compound; space group; case; functional; remark; result; experiment
tetragonal BiSi₂NbO₈; No. 119; +2.25% uniaxial strain along [001], other dimensions held; PBEsol; -; "hole mass (harmonic mean over directions) 0.528 m_e; energy relative to the unstrained cell 7.695 meV/atom; uniaxial stress, positive in tension 9.102 GPa"; -
cubic Ag₂Cu₃Se₄; No. 215; -0.8% biaxial strain in the (001) plane; PBEsol; -; "energy relative to the unstrained cell 0.381 meV/atom; mean in-plane stress, positive in tension -0.340 GPa"; -
multilayer Ti₃C₂ MXene; -; at 4 GPa; PBEsol; -; "lattice constant a 3.019 Å; lattice constant c 14.82 Å; density 4.758 g/cm³; mean distance to the nearest neighbour 2.065 Å; shortest distance from C to its first shell of neighbours 2.041 Å; longest distance from C to its first shell of neighbours 2.160 Å"; -
hafnium nitride iodide; -; ultrathin sheet, -2% biaxial strain in its plane; HSEsol; -; calculated smallest direct gap 2.935 eV; -
monoclinic Tl₂BiSbS₄; No. 12; -; PBE; doubtful: it includes the strain energy of another functional's geometry; formation energy -0.36 eV/atom; -
NiAs-type aluminum monophosphide; No. 194; +0.5% biaxial strain in the (0001) plane; LDA; without LO-TO splitting; highest zone-center phonon frequency 440 cm-1; -
CdHgNi4O8; F-43m; -; LDA; -; volume 10.5 Å³/atom; -
rhombohedral CoPt₂Cu₂; No. 160; -1.5% uniaxial strain along [11-20]; EAM (force field); -; "energy relative to the unstrained cell 1.276 meV/atom; uniaxial stress, positive in tension -2.233 GPa"; -
HfZr2N3; P-3m1; +2.25% uniaxial strain along [0001], other dimensions held; PBEsol; -; density of states within about 0.2 eV of the Fermi level 0.318 states/eV per atom; -
tetragonal KMgP; No. 129; -; PBE0@PBE; -; calculated band gap 3.17 eV; -
trigonal BiSbSe₂; No. 156; -; PET-OMat-S+D3(BJ) (machine-learned potential); -; volume 28.2 Å³/atom; -
tetragonal Sr₂ZrPbO₆; No. 87; -; PBEsol; -; volume 14.2 Å³/atom; -
Ti4CN3; C2/m; -; optB88-vdW; -; density of states within about 0.2 eV of the Fermi level 0.375 states/eV per atom; -
HfSO5; Pnma; -; SevenNet-l3i5 (machine-learned potential); -; lowest optical phonon at the zone centre (negative if imaginary) -51.23 cm⁻¹; -
monoclinic HfZrSe₄; No. 12; -; HSE06@PBE; doubtful: the step to a band edge, which was taken from another method's bands, may not hold here; calculated smallest direct gap 0.952 eV; -
CuBr2; P4/mmm; -; GFN1-xTB (tight binding); -; volume 29.0 Å³/atom; CuBr2 (C2/m): volume 25.58 Å³/atom (293 K, diffraction)